{"compound": "Cs2AgSbCl6 double perovskite", "space_group": "Fm-3m", "method": "rev-vdW-DF2", "cell volume per atom [Å3/atom]": 30.4, "experiment": "volume = 30.32 Å³/atom (213 K, diffraction)"}
{"compound": "SnCs2P2Se6", "space_group": "P21/c, no. 14", "method": "rVV10", "E_f [eV/atom]": -0.59}
{"compound": "magnesium aluminum oxide spinel", "space_group": "Fd-3m, no. 227", "method": "GGA-PBEsol", "E_f [eV/atom]": -3.04, "experiment": "formation enthalpy = -2300.3 kJ/mol (spinel, 298 K, assessed for consistency with phase equilibria)"}
{"compound": "iridium(IV) selenide", "space_group": "Pnma, no. 62", "method": "SCAN", "E_f [eV/atom]": -0.41}
{"compound": "zinc-blende aluminium arsenide", "space_group": "F-43m, no. 216", "method": "LAK", "effective isotropic shear modulus μ [GPa]": 47.8, "Young's modulus (isotropic average) [GPa]": 118, "aggregate Poisson's ratio": 0.230, "elastic stiffness constant C11 [GPa]": 117, "elastic stiffness constant C12 [GPa]": 50.2, "elastic stiffness constant C13 [GPa]": 50.2, "experiment": "shear modulus = 42.4 GPa, Young's modulus = 116 GPa, Poisson's ratio = 0.26 (zincblende), C11 = 120.5 GPa (cubic, 298 K), C12 = 57.5 GPa (zincblende)"}
{"compound": "osmium(VIII) oxide", "space_group": "C2/c, no. 15", "method": "PET-OMat (a learned potential that was trained on PBE), at its own relaxed structure and not DFT's", "cell volume per atom [Å3/atom]": 19.4, "experiment": "OsO4 (C2): volume = 16.43 Å³/atom (diffraction)"}
{"compound": "VAgK2S4", "space_group": "Fddd, no. 70", "system": "at the r2SCAN+rVV10 geometry", "method": "r2SCAN0", "calculated energy gap [eV]": 3.21}
{"compound": "half-Heusler BiPdLa", "method": "B3LYP", "E_f [eV/atom]": -1.24}
{"compound": "beryl (Be3Al2Si6O18)", "method": "vdW-DF2", "cell volume per atom [Å3/atom]": 12.2, "experiment": "volume = 11.63 Å³/atom (diffraction)"}
{"compound": "arsenic(III) iodide", "space_group": "R-3, no. 148", "system": "at the r2SCAN+rVV10 geometry", "method": "mTASK", "calculated smallest direct band-gap energy E_g,dir [eV]": 2.88}
{"compound": "α-tetraphosphorus trisulfide", "method": "LDA", "cell volume per atom [Å3/atom]": 21.8, "experiment": "volume = 24.29 Å³/atom (diffraction)"}
{"compound": "rock-salt europium(II) selenide", "method": "GGA-PBEsol", "remark": "the same as without the splitting, since it is a metal in PBEsol", "highest zone-centre mode frequency (LO/TO splitting included) [1/cm]": 150, "experiment": "zone-centre LO phonon = 176 cm⁻¹ (cubic, 4.2 K, Raman scattering)"}